DFT results

Task: estimate the r2SCAN+rVV10 result for Ga2C2ON4 [P1, triclinic].
Answer: atomic volume 14.5 Å^3/atom

Task: estimate the r2SCAN+U result for Ga2ZnMgO5 [P1, triclinic] (non-spin-polarized).
Answer: atomic volume 10.9 Å^3/atom

Q: What does r²SCAN give for Al2IrOs3Ta2 [Pn-3m, cubic]?
A: The atomic volume is 14.9 Å^3/atom.

Q: What does r2SCAN+rVV10 give for GeV2Se5 [C2/m, monoclinic]?
A: The atomic volume is 22.2 Å^3/atom.

Q: What does HSE give for CuBa2O3 [Immm, orthorhombic]?
A: The atomic volume is 17.0 Å^3/atom.

Task: estimate the r²SCAN result for Ru3TiB2 [Pm, monoclinic].
Answer: atomic volume 11.4 Å^3/atom

Task: estimate the r2SCAN+rVV10 result for Nb2SnO5 [C2/m, monoclinic].
Answer: atomic volume 15.4 Å^3/atom

Q: What does r2SCAN+rVV10 give for WRh2O6 [P42/mnm, tetragonal]?
A: The atomic volume is 10.7 Å^3/atom.

Q: What does r2SCAN+U+rVV10 give for SnCoO4 [Pbcn, orthorhombic]?
A: The atomic volume is 10.6 Å^3/atom.

Q: What does r2SCAN+U give for CuCoO2 [Pca21]?
A: The atomic volume is 13.8 Å^3/atom.
Experimentally, CuCoO2 (R-3m) has a volume of 10.05 Å³/atom (diffraction).

Q: What does r2SCAN+U+rVV10 give for Ti2SnO4 [Pmma]?
A: The atomic volume is 13.2 Å^3/atom.

Task: estimate the r2SCAN+U result for CrCaO3 [P4/mbm, tetragonal].
Answer: atomic volume 10.5 Å^3/atom

Q: What does r²SCAN give for Pd8Ag9Ga15 [C2/m] (no spin)?
A: The atomic volume is 16.5 Å^3/atom.

Task: estimate the r2SCAN+rVV10 result for SmLaSiO5 [P21/c, monoclinic].
Answer: atomic volume 13.8 Å^3/atom

Q: What does r²SCAN give for NbHfBa2Te6 [P3, trigonal]?
A: The atomic volume is 34.6 Å^3/atom.

Task: estimate the r2SCAN+rVV10 result for AgSi2Te4 [P2/c] (no spin).
Answer: atomic volume 31.2 Å^3/atom

Q: What does r²SCAN give for Au3IrOF4 [P-1]?
A: The atomic volume is 15.5 Å^3/atom.

Task: estimate the r²SCAN result for GaSi5 [Cmce, orthorhombic].
Answer: atomic volume 20.2 Å^3/atom

Task: estimate the r2SCAN+rVV10 result for ordered In0.2Al0.8As [I-4m2, tetragonal].
Answer: atomic volume 23.7 Å^3/atom

Q: What does GGA-PBEsol give for FeLaSiH [P4/nmm, tetragonal]?
A: The atomic volume is 15.4 Å^3/atom.

Task: estimate the r²SCAN result for BaPdSc2O6 [P312].
Answer: atomic volume 15.8 Å^3/atom

Q: What does GGA-PBEsol give for Cu2Ni2Co [R-3m, rhombohedral]?
A: The atomic volume is 10.7 Å^3/atom.

Task: estimate the r2SCAN+rVV10 result for Mo4Te3 [P21/m].
Answer: atomic volume 24.9 Å^3/atom

Q: What does r²SCAN give for tetragonal MoSi2?
A: The atomic volume is 13.4 Å^3/atom.
Experiment gives it a volume of 13.42 Å³/atom (diffraction).